Within DFT (PBEsol), Sr<sub>2</sub>MnReO<sub>6</sub> (#225) (remark: doubtful) is found to have a magnetic moment of 0.15 Bohr magnetons per atom. When Sr2MnReO6 (double perovskite, P21/c) is measured, the saturation moment per atom is 0.28 μB (4.2 K, at 5 T).

Within PBE+D3(BJ), MoSSe (#187) (+2% (0001) biaxial strain) (remark: doubtful) is found to have a static dielectric constant ε<sub>0</sub> of 14.4.

luberoite (Pt<sub>5</sub>Se<sub>4</sub>) was studied in DFT (PBEsol), where its average volume per atom equals 18.4 Å³/atom. Experiment gives Pt5Se4 (P21/c) a volume of 18.35 Å³/atom (diffraction).

ordered Zn<sub>0.5</sub>Hg<sub>0.5</sub>S (#115) was studied in r2SCAN+D4, where its average volume per atom equals 22.3 Å³/atom.

Fe<sub>2</sub>MnPdNi<sub>4</sub> (#47) was studied in PET-OMat-S (machine-learned potential) (remark: not the ground state), where its E<sub>form</sub> equals -0.05 eV atom⁻¹.

Within PBE+U, Li2GeVO4 (Pmn21) is found to have an average volume per atom of 11.3 Å³/atom.

Within DFT (PBE), a nanosheet of NiTiO<sub>2</sub>Br<sub>2</sub> (remark: doubtful) is found to have an electron affinity (EA) of 5.80 eV.

Within RPBE, PtPb (P63/mmc) is found to have a D(E) averaged from about 0.2 eV below to about 0.2 eV above E<sub>F</sub> of 0.494 states/eV per atom and a Fermi velocity averaged over the Fermi surface of 7.904 10⁵ m/s.

MgLi<sub>2</sub>P (#62) was studied in MACE-MPA-0 (machine-learned potential), where its E<sub>form</sub> equals -0.53 eV atom⁻¹.

GeBiSb<sub>3</sub>Te<sub>7</sub> (#156) (-2.4% (0001) biaxial strain) was studied in rev-vdW-DF2, where its out-of-plane strain normal to (0001) equals 2.622 %.

SrSc<sub>2</sub>TiO<sub>6</sub> (#155) was studied in r2SCAN meta-GGA, where its average electron effective mass equals 1.22 m₀.

Within DFT-LDA, B2 cobalt aluminide (#221) is found to have a D(E) averaged from about 0.2 eV below to about 0.2 eV above E<sub>F</sub> of 0.413 states/eV per atom and a Fermi velocity averaged over the Fermi surface of 2.969 10⁵ m/s.

Within r2SCAN meta-GGA, In<sub>3</sub>PAs<sub>2</sub> (#25) ((001)-plane biaxial strain: +2%, cell clamped out of plane) (remark: doubtful: the gap is so narrow that the bands may be crossed or inverted) is found to have a calculated lowest direct bandgap of 0.106 eV. In experiments on unstrained In3PAs2 (alloy, F-43m), the band gap is 0.7 eV (0 K, transmission edge and photoluminescence).

Within r2SCAN meta-GGA, W<sub>2</sub>MoCrN<sub>4</sub> (#164) (uniaxial ε_[0001] = -3%, ε<sub>⊥</sub> = 0) (remark: doubtful) is found to have a calculated bandgap of 0.00 eV.

Cd2SnGeO6 (R3) (at 4 GPa) was studied in DFT (PBE), where its a equals 5.435 angstrom, its c-axis lattice parameter equals 13.45 angstrom, its crystal density equals 7.412 g/cm^3, its average nearest-neighbor distance equals 1.993 angstrom, its shortest Sn–neighbor distance in the first coordination shell equals 2.062 angstrom and its longest Sn bond length in the first coordination shell equals 2.093 angstrom.

Within r2SCAN+rVV10, zirconium ditelluride (#164) (in the unit cell of IrTe<sub>2</sub>) is found to have a N(E<sub>F</sub>) of 0.304 states/eV per atom and a Fermi velocity averaged over the Fermi surface of 3.821 10⁵ m/s.

Within DFT (PBEsol), L12 triiron aluminide (spin-paired calculation) is found to have a D(E) averaged from about 0.4 eV below to about 0.4 eV above E<sub>F</sub> of 2.216 states/eV per atom and a relative energy vs. the run started from ferromagnetic order of 342.9 meV per Fe atom.

NiP<sub>2</sub>GeSe<sub>6</sub> (#5) was studied in rev-vdW-DF2, where its calculated bandgap equals 0.00 eV.

Y<sub>6</sub>ScInN<sub>8</sub> (#12) (shear strain of +5.4% between the [001] and [010] directions) was studied in DFT (PBE), where its average nearest-neighbor distance equals 2.360 angstrom, its shortest N–neighbor distance in the first coordination shell equals 2.289 angstrom and its longest N bond length in the first coordination shell equals 2.491 angstrom.

Ge5Si7 (Cm) was studied in r2SCAN meta-GGA (remark: doubtful), where its average electron effective mass equals 0.28 m₀.

ordered Zn<sub>0.5</sub>Hg<sub>0.5</sub>Te (#123) was studied in DFT (PBE), where its average volume per atom equals 26.7 Å³/atom.

Within DFT (PBE), GaVC₂ (#186) is found to have a calculated lowest direct bandgap of 0.790 eV.

Within r2SCAN meta-GGA, TiPtS<sub>4</sub> (#10) (remark: doubtful) is found to have an average electron effective mass of 0.44 m₀.

Within DFT (PBEsol), Nb<sub>7</sub>MoN<sub>8</sub> (#25) (+0.8% (010) biaxial strain) is found to have a calculated bandgap of 0.00 eV.

Within DFT (PBEsol), In3As2Sb (P3m1) is found to have a single-crystal elastic constant C44 of 20.98 GPa.

Within PBE+D3(BJ), As<sub>2</sub>O<sub>2</sub>BrI (#99) (remark: without LO-TO splitting) is found to have a maximum zone-center phonon frequency (no LO-TO splitting) of 467 cm⁻¹.

ferroelectric lithium niobate was studied in HSE06@PBE, where its calculated bandgap equals 5.46 eV. Experimentally, it has a band gap of 3.97 eV (optical absorption edge).

ordered Mo<sub>0.5</sub>W<sub>0.5</sub>S<sub>2</sub> (#12) was studied in PBE+D3(BJ), where its directionally averaged hole effective mass (harmonic mean) equals 0.681 m₀.

ordered Na<sub>2</sub>S<sub>0.5</sub>Se<sub>0.5</sub> (#38) was studied in DFT (PBE), where its directionally averaged hole effective mass (harmonic mean) equals 0.472 m₀.

Li<sub>2</sub>Fe<sub>3</sub>TeO<sub>8</sub> (#186) was studied in r2SCAN meta-GGA (remark: doubtful: the cell isn't fully relaxed), where its D(E) averaged from about 0.4 eV below to about 0.4 eV above E<sub>F</sub> equals 0.244 states/eV per atom, its spin polarization near the Fermi level equals -98.88 % and its max. atomic spin moment m<sub>s</sub> equals 4.008 μB.

Ta<sub>2</sub>Nb<sub>2</sub>CN<sub>3</sub> (#156) was studied in PET-OMat-S (machine-learned potential), where its frequency of the lowest Γ-point optical mode (negative values denote imaginary frequencies) equals 87.65 cm⁻¹.

FeNi<sub>2</sub> (#69) was studied in DFT (PBE), where its average volume per atom equals 11.2 Å³/atom.